DFT (r2SCAN) predicts that the (103) surface of tetragonal TcCo2In4 [P4/mmm, #123] has an E_vac − EF of 4.2 eV.
r2SCAN+U predicts that the (10-1) surface of monoclinic Na2MnO3 [C2/m, #12] has a surface formation energy of 0.7 J m-2.
hybrid DFT (HSE06) predicts that tetragonal HfTe4 [P4/mcc, #124] (remark: without scattering by electrons; metallic, and in good metals electrons carry most of the heat; the lattice part leaves out scattering by electrons, so may be too high) has an electronic part of the thermal conductivity (WF law, r2SCAN, 300 K) of 9.30 W/m-K, a lattice thermal conductivity along the a axis at 300 K from the Boltzmann transport equation with HSE06 of 2.83 W/m-K, a lattice thermal conductivity along the b axis at 300 K from the Boltzmann transport equation with HSE06 of 2.83 W/m-K, a c-axis κl at T = 300 K obtained by solving the BTE at the HSE06 level of 4.83 W/m-K, an average lattice thermal conductivity without isotope scattering at 300 K from the Boltzmann transport equation using HSE06 of 3.53 W/m-K and a HSE06 BTE lattice thermal conductivity κL in the best-conducting direction at 300 K of 4.83 W/m-K.
r2SCAN, with independent particles gives hexagonal KAg3Zn2 [P6/mmm, #191] a film extinction coefficient at 193 nm of 1.14 and a refractive index n of the film at 193 nm of 0.95.
r2SCAN, from the optical spectrum gives Sc4TiN5 [I4/m] a conduction-electron plasma energy of 4.03 eV.
DFT (r2SCAN) predicts that tetragonal LiAgAl2Se4 [I-4, #82] has a net magnetic moment μ of 0.0 μ_B/atom.
AMSET without the carriers' screening of phonons (r2SCAN's bands fitted to HSE06's, with spin-orbit coupling) gives tetragonal AgAlSnSe4 [I-4, #82] a hole mobility at 600 K (AMSET) of 5 cm²/(V s), a maximum p-type power factor at 600 K from AMSET of 7.5 μW/(cm K²), a p-type Seebeck coefficient S (10¹⁹ cm⁻³, 600 K, AMSET) of 478 uV/K, a maximum p-type thermoelectric figure of merit at 600 K (assumed κL) of 0.34, a μh (AMSET, 600 K, second-best axis) of 5 cm²/(V s) and a polar optical phonon scattering rate of holes in the pure crystal at 600 K of 214.9 per ps.
DFT (r2SCAN) predicts that orthorhombic Al2SiO5 [Pnnm, #58] has a lattice thermal conductivity along the most conductive direction at 300 K (BTE, r2SCAN) of 14.72 W/m-K.
hybrid DFT (HSE06) gives Ca2Nb2O7 [Fd-3m] a ΔHf of -3.0 eV per atom. When Ca2Nb2O7 (P21) is measured, the formation enthalpy is -3346 kJ/mol (298.15 K).
DFT (r2SCAN) gives fluorite cadmium fluoride a calculated direct band gap of 4.30 eV. When it is measured, the smallest direct gap is 8.4 eV.
the Boltzmann equation for a metal (on r2SCAN's electron-phonon coupling, with PBEsol's spin-orbit correction) predicts that orthorhombic Y3ThAs4 [Cmmm, #65] has a r2SCAN electron mean free path at 300 K, including any spin-orbit correction of 15.6 nm, a ρph(300 K) from r2SCAN with any SOC correction of 17.77 uOhm cm, a line resistivity at 8 nm linewidth and 300 K (square cross-section, r2SCAN with any spin-orbit coupling correction) of 38.2 uOhm cm, an electron momentum relaxation time at 300 K (Drude model) of 19.9 fs, a resistivity anisotropy ρ_max/ρ_min (r2SCAN, with any spin-orbit correction) of 1.06 and a lowest principal value of ρe-ph at 300 K from r2SCAN with any correction for spin-orbit interaction of 17.15 uOhm cm.
hybrid DFT (HSE06) gives cubic Ba2SmSbO6 [Fm-3m, #225] (remark: 4f moments left out) a net magnetic moment μ of 0.0 μ_B/atom.